HSE06 hybrid DFT predicts that Si substituting for Bi (6-fold site) in BiNbO4 (space group P-1, no. 2) (1 in 4) has a unit-cell parameter a of 5.454 Å, a unit-cell parameter b of 7.665 Å, a unit cell dimension c of 8.088 Å, an average bond length at the dopant site (6 nearest neighbors) of 2.356 Å and an atomic volume change ΔΩ/Ω0 of 0.216 %.

r2SCAN meta-GGA predicts that Mn substituting for Te in paratellurite (TeO2) (1 in 16) has a unit-cell parameter a of 4.831 Å, a unit cell dimension c of 7.641 Å, an average bond length at the dopant site (4 nearest neighbors) of 1.792 Å and an atomic volume change ΔΩ/Ω0 of -1.399 %.

r2SCAN meta-GGA predicts that Pb substituting for In in YSc2InN4 (space group Imma, no. 74) (1 in 4) has a unit-cell parameter a of 6.604 Å, a unit-cell parameter b of 6.626 Å, a unit cell dimension c of 9.352 Å, an average bond length at the dopant site (6 nearest neighbors) of 2.466 Å and an atomic volume change ΔΩ/Ω0 of 1.669 %.

r2SCAN meta-GGA gives Fe substituting for Mo (next to 4 Mo and 4 W) in ordered W0.25Mo0.75 (space group Fm-3m, no. 225) (16.7% Fe) a unit-cell parameter a of 6.257 Å, an average bond length at the dopant site (8 nearest neighbors) of 2.706 Å and an atomic volume change ΔΩ/Ω0 of -2.521 %.

r2SCAN meta-GGA gives Pb2Sn4TeSSe4 (space group Cmmm) a unit-cell parameter a of 6.126 Å, a unit-cell parameter b of 18.29 Å, a unit cell dimension c of 6.125 Å, a crystal density of 6.606 g cm⁻³, an average distance from each atom to its closest neighbor of 2.987 Å and a Pb–neighbour distance averaged over the 6 closest atoms of 3.073 Å.

Measurements on ZnGeAs2 (I-42d) find a = 5.67, c = 11.15 Å (diffraction). r2SCAN meta-GGA gives chalcopyrite ZnGeAs2 a unit-cell parameter a of 5.672 Å and a unit cell dimension c of 11.20 Å.

r²SCAN+rVV10 gives W3MoS2Te6 (space group Pmm2, no. 25) a unit-cell parameter a of 3.439 Å, a unit-cell parameter b of 13.98 Å and a unit cell dimension c of 5.963 Å.

r2SCAN meta-GGA predicts that Bi substituting for Y in fergusonite YNbO4 (space group C2/c, no. 15) (1 in 4) has a unit-cell parameter a of 7.116 Å, a unit-cell parameter b of 11.06 Å, a unit cell dimension c of 5.107 Å, an average bond length at the dopant site (8 nearest neighbors) of 2.426 Å and an atomic volume change ΔΩ/Ω0 of 1.855 %.

r2SCAN meta-GGA gives Au substituting for Pt (9-fold site) in HfPtAl (space group P-62c, no. 190) (1 in 12) a unit-cell parameter a of 7.105 Å, a unit cell dimension c of 7.175 Å, an average bond length at the dopant site (9 nearest neighbors) of 2.710 Å and an atomic volume change ΔΩ/Ω0 of 0.313 %.

HSE06 hybrid DFT predicts that Cu2ZnSiS2Te2 (space group Fmm2, no. 42) has a unit-cell parameter a of 7.850 Å, a unit-cell parameter b of 8.104 Å, a unit cell dimension c of 11.24 Å, a crystal density of 5.014 g cm⁻³, an average distance from each atom to its closest neighbor of 2.332 Å and a Cu–neighbour distance averaged over the 4 closest atoms of 2.458 Å.

r2SCAN meta-GGA predicts that ordered Sc0.5Al0.5N (space group C2/m, no. 12) has a unit-cell parameter a of 13.31 Å, a unit-cell parameter b of 3.032 Å and a unit cell dimension c of 10.08 Å.

In experiments on HfGe2 (Cmcm), a = 3.815, b = 15.004, c = 3.78 Å (diffraction, on the paper's own axes). DFT (PBEsol) gives C49 HfGe2 a unit-cell parameter a of 3.784 Å, a unit-cell parameter b of 14.73 Å and a unit cell dimension c of 3.760 Å.

r2SCAN meta-GGA gives Li substituting for Ni in Cu3Au-type MnNi3 (1 in 24) a unit-cell parameter a of 3.553 Å, an average bond length at the dopant site (12 nearest neighbors) of 2.530 Å and an atomic volume change ΔΩ/Ω0 of 0.430 %.

r2SCAN meta-GGA predicts that Zr substituting for Ni in spinel Ni2GeO4 (1 in 8) has a unit-cell parameter a of 8.345 Å, an average bond length at the dopant site (6 nearest neighbors) of 2.116 Å and an atomic volume change ΔΩ/Ω0 of 4.554 %.

r2SCAN meta-GGA gives Cs4AsI (space group R-3m, no. 166) a unit-cell parameter a of 6.381 Å and a unit cell dimension c of 30.11 Å.

DFT (PBEsol) gives vanadium substituting for W in orthorhombic WO3 (space group Pbcn, no. 60) (1 in 8) a unit-cell parameter a of 7.621 Å, a unit-cell parameter b of 7.618 Å, a unit cell dimension c of 7.473 Å, an average bond length at the dopant site (6 nearest neighbors) of 1.896 Å and an atomic volume change ΔΩ/Ω0 of -0.954 %.

r2SCAN meta-GGA predicts that Rh substituting for Zn in Cu2ZnSnS4 (space group I-4, no. 82) (1 in 4) has a unit-cell parameter a of 5.437 Å, a unit cell dimension c of 10.69 Å, an average bond length at the dopant site (4 nearest neighbors) of 2.297 Å and an atomic volume change ΔΩ/Ω0 of -0.335 %.

r2SCAN meta-GGA gives Hf8CN5 (space group Cm) a unit-cell parameter a of 10.20 Å, a unit-cell parameter b of 4.530 Å and a unit cell dimension c of 9.057 Å.

r2SCAN meta-GGA predicts that Pt4PdNi5 (space group P4/mmm, no. 123) has a unit-cell parameter a of 2.710 Å, a unit cell dimension c of 17.80 Å, a crystal density of 14.99 g cm⁻³, an average distance from each atom to its closest neighbor of 2.612 Å and a shortest nearest-neighbor distance of 2.604 Å.

DFT (PBEsol) predicts that Zn substituting for Co in Mn6FeCo (space group P4/mmm, no. 123) (1 in 4) (remark: doubtful) has a unit-cell parameter a of 4.941 Å, a unit cell dimension c of 3.463 Å, an average bond length at the dopant site (12 nearest neighbors) of 2.513 Å and an atomic volume change ΔΩ/Ω0 of 1.083 %.

r2SCAN meta-GGA gives Ti2GaC (space group R-3m, no. 166) a unit-cell parameter a of 3.068 Å, a unit cell dimension c of 20.01 Å, a crystal density of 5.421 g cm⁻³, an average distance from each atom to its closest neighbor of 2.286 Å and a shortest nearest-neighbor distance of 2.109 Å.

r2SCAN meta-GGA gives AgRh5Se8 (space group F-43m, no. 216) a unit-cell parameter a of 10.44 Å.

r2SCAN meta-GGA gives ordered W1.5Mo1.5Ni (space group P4mm, no. 99) a unit-cell parameter a of 3.860 Å and a unit cell dimension c of 7.742 Å.

r2SCAN meta-GGA gives Sc substituting for Zr in Hf3Zr2Ge3 (space group P63/mcm, no. 193) (1 in 8) a unit-cell parameter a of 7.999 Å, a unit cell dimension c of 5.564 Å, an average bond length at the dopant site (8 nearest neighbors) of 2.819 Å and an atomic volume change ΔΩ/Ω0 of -0.197 %.

r2SCAN meta-GGA predicts that Ga substituting for Au in AuAl (space group Pnma, no. 62) (25% Ga) (remark: doubtful: the cells may differ in a second way, such as a distortion that only some of them made, so their differences needn't come from the stated change) has a unit-cell parameter a of 6.482 Å, a unit-cell parameter b of 3.457 Å, a unit cell dimension c of 6.204 Å, an average bond length at the dopant site (10 nearest neighbors) of 2.845 Å and an atomic volume change ΔΩ/Ω0 of 0.307 %.

r2SCAN meta-GGA gives Hf2Ta4C5 (space group C2/m, no. 12) a unit-cell parameter a of 5.996 Å, a unit-cell parameter b of 3.460 Å and a unit cell dimension c of 14.22 Å.

r2SCAN meta-GGA predicts that TiWSi (space group Pnma, no. 62) has a unit-cell parameter a of 6.714 Å, a unit-cell parameter b of 3.362 Å and a unit cell dimension c of 8.060 Å.

DFT (PBEsol) predicts that Mn substituting for Ru in TiVRuSn (space group F-43m, no. 216) (1 in 8) has a unit-cell parameter a of 6.275 Å, an average bond length at the dopant site (8 nearest neighbors) of 2.688 Å and an atomic volume change ΔΩ/Ω0 of -0.591 %.

Experiment gives Tl3CoCl5 (I4/mcm) a = 8.431, c = 14.497 Å (diffraction). r2SCAN meta-GGA predicts that Tl3CoCl5 (space group I4/mcm, no. 140) has a unit-cell parameter a of 8.379 Å and a unit cell dimension c of 14.50 Å.

r2SCAN meta-GGA predicts that Rh3Ga2Al2 (space group R-3m) has a unit-cell parameter a of 4.183 Å, a unit cell dimension c of 20.35 Å, a crystal density of 8.111 g cm⁻³, an average distance from each atom to its closest neighbor of 2.528 Å and a shortest nearest-neighbor distance of 2.517 Å.

r2SCAN meta-GGA predicts that Ga2SeTe2 (space group Cm) has a unit-cell parameter a of 7.269 Å, a unit-cell parameter b of 12.24 Å and a unit cell dimension c of 4.145 Å.

HSE06 hybrid DFT gives BaO3 (space group Aea2, no. 41) (remark: doubtful: two programs disagree under PBEsol) a unit-cell parameter a of 6.028 Å.